Calculated properties

Compound	Symmetry	Case	Functional	Cell volume per atom [Å³ per atom]	experiment
K2Na3F5	I4/mmm, no. 139	-	PET-MAD-S 1.6 (machine-learned potential)	15.2	-
MgAl	R-3m, no. 166	-2% uniaxial strain along [1-100]	MEAM (force field)	19.7	-
Ti2N2ClBr	Pmm2, no. 25	-	LDA	16.2	-
Fe2S2O9	Fdd2, no. 43	-	PBE+U	17.1	-
HfIn	Pm-3m, no. 221	-	PBEsol	21.2	-
NbRu3Al2	Cmmm, no. 65	+2.4% uniaxial strain along [001]	MACE-MPA-0 (machine-learned potential)	14.7	-
K6Si2O7	P21/c, no. 14	-	PBEsol	16.9	volume 17.05 Å³/atom (diffraction)
cubic Ba2BiSbO6	-	-1.2% biaxial strain in the (001) plane	PBEsol+D3	15.5	unstrained Ba2BiSbO6 (Fm-3m): volume 15.79 Å³/atom (diffraction)
Mg2SSe	R-3m, no. 166	+1.2% biaxial strain in the (11-20) plane	PBEsol+D3(BJ)	18.7	-
TaPtS2Se2	C2/m	-	r²SCAN+rVV10	21.7	-
TiSiO4	Cmmm, no. 65	-	PBEsol	9.1	-
BiAsTe2	P3m1, no. 156	-	MACE-MPA-0+D3(BJ) (machine-learned potential)	29.7	-